Crystal & Symmetry & Method & Average volume per atom [Å3/atom] & experiment \\
\hline
BCo$_{2}$ & P6$_{2}$22 & r2SCAN meta-GGA & 9 & BCo2 (I4/mcm): volume 8.85 Å³/atom (diffraction) \\
HfInRu & I4mm & r2SCAN meta-GGA & 20 & - \\
Y6Zr6N11 & C2/m & r2SCAN meta-GGA & 14 & - \\
SrPt2Si2 & P4/nmm & r2SCAN meta-GGA & 18 & - \\
Cu$_{4}$Li$_{3}$O$_{8}$ & P$\bar{1}$ & r2SCAN meta-GGA & 10 & - \\
Th3TiN4 & Pmmm & r2SCAN meta-GGA & 16 & - \\
Mg3Pd13Si2 & P4/mmm & r2SCAN meta-GGA & 15 & - \\
In$_{2}$O$_{32}$Sn$_{15}$Sr$_{15}$ & Amm2 & HSE06+D3 & 20 & - \\
Ga$_{2}$N$_{2}$Zr$_{3}$ & P$\bar{6}$m2 & r2SCAN meta-GGA & 16 & - \\
Pt$_{2}$Te & P$\bar{3}$m1 & r2SCAN+D4 & 21 & - \\
Dy$_{3}$NiPd & C2/m & r2SCAN meta-GGA & 23 & - \\
Rb2CuAl4Si2 & I4/mmm & r2SCAN+rVV10 & 22 & - \\
MnNZr & P4/nmm & r2SCAN meta-GGA & 13 & - \\
Dy$_{2}$O$_{3}$ & Ia$\bar{3}$ & r2SCAN meta-GGA & 15 & volume 15.01 Å³/atom (diffraction) \\
In$_{3}$O$_{20}$Re$_{5}$Tl$_{2}$ & C2/m & r2SCAN meta-GGA & 18 & - \\
ordered HgAl$_{2}$Ge$_{0.5}$Si$_{0.5}$As$_{4}$ & C2 & r2SCAN+rVV10 & 23 & - \\
Ca16BiSi7O31F & Pm & PBE0 & 14 & - \\
CuGa$_{2}$N$_{4}$P & Pmn2$_{1}$ & r2SCAN meta-GGA & 10 & - \\
BeBi & Pmma & optB86b-vdW & 22 & - \\
NiSe$_{5}$Ta$_{2}$ & Cmcm & r2SCAN+rVV10 & 22 & - \\
O$_{5}$SiSn$_{3}$ & P2$_{1}$ & r2SCAN meta-GGA & 16 & - \\
N$_{3}$W$_{2}$ & P$\bar{3}$1m & r2SCAN meta-GGA & 11 & - \\
Li2HgSiC2 & I-42d & r2SCAN meta-GGA & 11 & - \\
CsH & Pm$\bar{3}$m & r2SCAN+rVV10 & 27 & CsH (Fm-3m): volume 32.40 Å³/atom (diffraction) \\
Pt$_{12}$YZn$_{3}$ & Im$\bar{3}$m & r2SCAN meta-GGA & 15 & - \\
Ba$_{22}$O$_{39}$Rb$_{2}$Si$_{8}$ & P4/m & r2SCAN meta-GGA & 17 & - \\
Li47TcO23N & Pm & r2SCAN meta-GGA & 8 & - \\
Cl$_{2}$InTl & P2$_{1}$3 & r2SCAN+rVV10 & 27 & - \\
Te2SO7 & Pmn21 & r2SCAN+rVV10 & 14 & volume 14.33 Å³/atom (diffraction) \\
LiSi$_{7}$SnY$_{7}$ & Pmmn & r2SCAN meta-GGA & 22 & - \\
BaCuScTe$_{3}$ & Cmcm & r2SCAN meta-GGA & 30 & - \\
AlLa$_{2}$O$_{6}$Rh & P2$_{1}$/m & r2SCAN meta-GGA & 12 & - \\